Simulation summary

At the GGA-PBE level, Co3NiSi8 (C2/m) shows an a-axis length of 12.61 Å, a cell length b of 3.794 Å, a lattice parameter c of 6.569 Å, a density of 4.939 g/cc, an average distance from each atom to its closest neighbor of 2.313 Å and a conventional unit cell angle β of 100.1 deg.
At the LAK level, Ta3WN4 (Imm2) (+1% biaxial strain in the (010) plane) shows a mean density of states in a window of roughly ±0.2 eV centred on EF of 0.262 states/eV per atom.
According to r2SCAN+rVV10, TiReSe4 (P-6m2) (at 1.5 GPa) has a mean density of states in a window of roughly ±0.2 eV centred on EF of 0.710 states/eV per atom.
At the GGA-PBE level, Bi2ScLuO6 (P3m1) shows a density of 8.681 g/cc, an average distance from each atom to its closest neighbor of 2.270 Å, an a-axis length of 3.672 Å, a lattice parameter c of 12.02 Å and an average Bi-site bond length (first coordination sphere) of 2.455 Å.
At the DFT-LDA level, PtSn2 (Fm-3m) (on the lattice of PtGa2) shows a mean density of states in a window of roughly ±0.2 eV centred on EF of 0.285 states/eV per atom and an average Fermi velocity of 8.264 10⁵ m/s.
According to SevenNet-0 (machine-learned potential), Ge3Hf3N8 (P-6) has a B0 of 141 GPa.
At the rev-vdW-DF2 level, ordered NbW0.5Mo0.5S4 (P-6m2) (+1% uniaxial strain along [11-20]) (remark: doubtful) shows a mean density of states in a window of roughly ±0.4 eV centred on EF of 0.363 states/eV per atom.
According to AM05, ordered CuGa0.5Al0.5O2 (P-3m1) has a me* of 0.51 m_0.
At the r²SCAN level, C3Si7 (R3m) shows an atomic volume of 13.6 A^3/atom.
According to PET-OMat-S (machine-learned potential), Ir2Ni6TaSi3 (Pm) has a B0 of 212 GPa.
Experimentally, MgAg (Pm-3m) at ambient pressure has a volume of 18.00 Å³/atom (diffraction). At the PET-OMat-S (machine-learned potential) level, B2 MgAg (at 8 GPa) shows an atomic volume of 16.7 A^3/atom.
At the GGA-PBEsol level, LuSc3Ga2Al2O12 (R3) (-1.2% uniaxial strain along [0001]) (remark: doubtful: it includes the strain energy of another functional's geometry) shows an E(ε) − E(0) of -1.556 meV per atom.
According to DFT-LDA, Pb3SnSeTe3 (P4/mmm) (+0.5% uniaxial strain along [110]) has an E(ε) − E(0) of 0.329 meV per atom and a tension-positive uniaxial stress of 0.686 GPa.
In experiments on BiOI (P4/nmm), the smallest direct gap is 1.94 eV (298 K, optical absorption). At the GGA-PBE level, matlockite-type BiOI shows a calculated minimum direct energy gap of 1.862 eV.
According to PBE+D3(BJ), ordered HfS1.5Se0.5 (P3m1) has an E_f of -1.61 eV atom⁻¹.
At the PBEsol+D3+SOC level, SbSe3 (P4/mmm) shows a mean density of states in a window of roughly ±0.2 eV centred on EF of 0.554 states/eV per atom.
At the GGA-PBE level, BeZnO2 (P3m1) shows an a-axis length of 2.981 Å, a lattice parameter c of 15.00 Å, a density of 4.593 g/cc and an average distance from each atom to its closest neighbor of 1.762 Å.
At the PET-OMAD-S (machine-learned potential) level, WTi3C4 (R-3m) shows an atomic volume of 9.9 A^3/atom.
According to PW91, GeHf2O6 (C222) (+2% biaxial strain in the (100) plane) has a me* of 0.68 m_0.
Experiment gives SnO2 (P42/mnm) a volume of 11.91 Å³/atom (diffraction). At the PET-OMat-S (machine-learned potential) level, SnO2 (P42/nmc) shows an atomic volume of 11.9 A^3/atom.
At the DFT-LDA level, ordered CdSe0.5Te0.5 (P3m1) (+2.4% biaxial strain in the (0001) plane) shows a calculated minimum direct energy gap of 0.160 eV.
At the PBE+D3(BJ) level, W2MoS5Se (Cm) shows an atomic volume of 17.8 A^3/atom.
Experimentally, unstrained SrLaGaO4 (tetragonal K2NiF4 type, I4/mmm) has an electronic permittivity of 4.05 (single crystal, along c, 10 K, far-infrared reflectance). At the GGA-PBEsol level, SrLaGaO4 (I4mm) (-1.5% biaxial strain in the (100) plane, other dimensions held) shows a lowest zone-centre optic mode frequency (negative when imaginary) of 104.6 cm^-1 and a direction-averaged optical dielectric constant of 4.473.
According to GGA-PBEsol, Na2Hf3Cl8 (R3m) (on the lattice of Na2Ti3Cl8) (remark: doubtful: the gap is so narrow that the bands may be inverted) has a me* of 0.99 m_0.